Simulation summary

formula  space group  case  functional  remark  calculated electronic band gap [eV]  experiment
Ba3SSe2  P-3m1  -  Hartree-Fock  -  8.67  -
Zr-Nb-Re compound ZrNbRe₂  P4/mmm  shear strain of +1.12% between the [100] and [001] directions  HSE06 hybrid DFT  -  0.00  -
CuSiO$_{3}$  Pmma, No. 51  -  RS-DDH  not the ground state  4.67  CuSiO3 (dehydrated dioptase, R-3): band gap = 3.52 eV (powder, 300 K, UV-VIS reflectance)
W$_{2}$CrSe$_{4}$Te$_{2}$  P3m1, No. 156  -2.4% uniaxial strain along [0001]  rVV10  not the ground state; doubtful  0.62  -